Ti₂ZrBa₃O₉ (P4mm, #99), uniaxial ε_[100] = +2.4%, ε⊥ = 0 by DFT-PBEsol => computed band gap 1.74 eV
tetragonal ZrO₂ by GW (G₀W₀@PBE) => computed band gap 5.47 eV; vs measured: band gap 5.8 eV (tetragonal)
Hg₅Sb (R32, #155) by DFT-PBE => computed band gap 0.00 eV
HfTiCr2N4 (P2/m) by optB88-vdW => computed band gap 0.00 eV
SrLi₄Se₂Br₂ (P4/mmm, #123), +0.75% [110] uniaxial strain by HSE06@PBE => computed band gap 3.68 eV
CdPb₂S₂Se (P3m1, #156) by GW (G₀W₀@PBE) => computed band gap 1.14 eV
AgSbS₂ (R3m, #160) by PBE0 => computed band gap 1.62 eV; vs measured: AgSbS2 (miargyrite, monoclinic, Cc): band gap 1.72 eV (powder, diffuse reflectance spectroscopy)
W3MoS5Se3 (Pm), at 6 GPa by GFN1-xTB (tight binding) => computed band gap 1.17 eV
Sn₃Pb₄Se₇ (R-3m, #166), R-3m chemical order, 14% hetero-pairs by DFT-r2SCAN => computed band gap 0.00 eV
SnBrI, sheet, using the PbBrI cell parameters by DFT-PBEsol => computed band gap 2.01 eV
Ag2InScO4 (P-3m1), +2% biaxial strain in the (0001) plane by DFT-PBEsol => computed band gap 0.81 eV
AgInTe₂ (P-42₁m, #113), (100) in-plane biaxial strain of +1.5% by DFT-PBE => computed band gap 0.00 eV; vs measured: unstrained AgInTe2 (chalcopyrite, I-42d): band gap 0.96 eV
PtNiMnFe (P4/mmm, #123) by WC => computed band gap 0.00 eV
Al2InGaO6 (P-6m2) by DFT-PBE => computed band gap 2.07 eV
Al₂LiNaO₄ (Pc, #7), (100) in-plane biaxial strain of -2% by HSE06@PBE => computed band gap 5.92 eV
ZnMgSe₂ (P3m1, #156) by RPBE+D3 => computed band gap 1.72 eV